Calculations on Mn2InSbO6 [R3] with HSE06 hybrid DFT (remark: not the ground state) yield a largest spin moment on one atom of 4.386 μB. When Mn2InSbO6 (alloy, R3) is measured, the ordered moment is 3.2 μB (for Mn, 2 K, neutron powder diffraction). With TASK, we obtain for perovskite gadolinium scandium oxide (+3% uniaxial strain along [100]) a largest spin moment on one atom of 6.752 μB. With mBEEF, we obtain for rhombohedral Lu2FeZnO6 [R-3] a largest spin moment on one atom of 1.771 μB. Calculations on SrMoF6 [P312] (+0.8% biaxial strain in the (11-20) plane) with r2SCAN meta-GGA yield a largest spin moment on one atom of 1.279 μB, an energy relative to the unstrained cell of 0.148 meV/atom and a mean in-plane stress, positive in tension of 0.217 GPa. With r2SCAN meta-GGA, we obtain for Mg2Mn3O8 [P63mc] a largest spin moment on one atom of 2.631 μB. Calculations on cubic Cs2KMoF6 [Fm-3m] with revTPSS yield a largest spin moment on one atom of 2.588 μB. With HISS, we obtain for orthorhombic CaCrOSe [Pmn21] a largest spin moment on one atom of 3.099 μB. Calculations on rhombohedral RbCeS2 [R-3m] with r2SCAN meta-GGA yield a largest spin moment on one atom of 0.998 μB. With WC, we obtain for rhombohedral BaVF6 [R-3m] a largest spin moment on one atom of 0.937 μB. Calculations on triclinic nickel tungsten oxide (NiWO4) [P-1] with r2SCAN meta-GGA (remark: not the ground state; doubtful: two programs disagree under PBEsol) yield a largest spin moment on one atom of 1.676 μB. When NiWO4 (P2/c) is measured, the ordered moment is 2.25 μB (for Ni, by neutron diffraction, on a single crystal). Calculations on cubic NiAl7 [Fm-3m] (on the lattice of TiAl7) with rSCAN yield a largest spin moment on one atom of 0.000 μB. With HSE06 hybrid DFT, we obtain for Cs2KMoBr6 [Fm-3m] (on the lattice of Cs2KMoCl6) a largest spin moment on one atom of 2.338 μB. Calculations on tetragonal Na2Fe2OS2 [I4/mmm] with HSE06 hybrid DFT yield a largest spin moment on one atom of 3.496 μB. With PBEsol+U, we obtain for cubic BaSrMnWO6 [F-43m] a largest spin moment on one atom of 4.159 μB. Calculations on Cs2KCuF6 double perovskite with rev-vdW-DF2 yield a largest spin moment on one atom of 1.074 μB. With DFT (PBEsol), we obtain for cubic TiCu7 [Fm-3m] (on the lattice of TiIr7) (remark: doubtful) a largest spin moment on one atom of 0.563 μB. Calculations on orthorhombic iron orthotantalate (FeTaO4) [F222] with r2SCAN-L yield a largest spin moment on one atom of 3.813 μB. Experiment gives FeTaO4 (P42/mnm) an ordered moment of 2.96 μB (for Fe, 77 K). Calculations on tetragonal FeGa2Se4 [I-4] with HSE06 hybrid DFT yield a largest spin moment on one atom of 3.483 μB. With r2SCAN+rVV10, we obtain for orthorhombic CsRb3Co2O4 [Amm2] a largest spin moment on one atom of 2.325 μB. Calculations on rhombohedral NiSnF6 [R-3] with SCAN+rVV10 yield a largest spin moment on one atom of 1.795 μB. Calculations on hexagonal gadolinium sesquioxide (+2.25% shear strain between [1-100] and [0001]) with DD-r2SCANH yield a largest spin moment on one atom of 6.936 μB. With HSE06 hybrid DFT, we obtain for monoclinic chromium(IV) fluoride (CrF4) [P21/c] a largest spin moment on one atom of 1.725 μB. Calculations on monoclinic V3GaO8 [Cm] with optB88-vdW yield a largest spin moment on one atom of 0.887 μB. Calculations on YCrO3 [R-3c] (on the lattice of LaCrO3) with PBEsol+SOC yield a largest spin moment on one atom of 2.746 μB and a largest orbital moment on one atom, in size of 0.034 μB. Measurements on unstrained YCrO3 (Pnma) find an ordered moment of 2.96 μB (for Cr, 4.2 K).